In the lab, unstrained Pb3O4 (P42/mbc) shows a volume of 18.20 Å³/atom (293 K, diffraction). With SevenNet-0 (machine-learned potential), we obtain for minium (Pb3O4) ((100) plane strained biaxially by -2%) a V/N of 19.5 A^3/atom. Calculations on ordered NaIn0.5Al0.5Se2 (space group I-4, No. 82) with OFR2 yield a CBM effective mass of 0.25 m_0. With PBEsol, we obtain for HfBaSb2O8 (space group C2/m, No. 12) a CBM effective mass of 0.45 m_0. Calculations on SnBr2I2 (space group C2/c) (at 1.5 GPa) with rev-vdW-DF2 yield a V/N of 35.5 A^3/atom. Calculations on C4H16Cl6N2Pt (space group Immm) (-0.8% uniaxial strain along [100]) with r²SCAN+D3(BJ) yield a V/N of 13.2 A^3/atom. Calculations on AuMgSb (space group F-43m, No. 216) ((001) plane strained biaxially by +1%) with PBEsol yield a frequency of the lowest Γ-point optical mode (negative values denote imaginary frequencies) of 121.0 1/cm. With TPSSh, we obtain for Ca4PS2Cl (space group I4/mmm, No. 139) a calculated band gap of 2.18 eV. Calculations on Cs2O (space group R-3m) with PBEsol yield a V/N of 33.9 A^3/atom.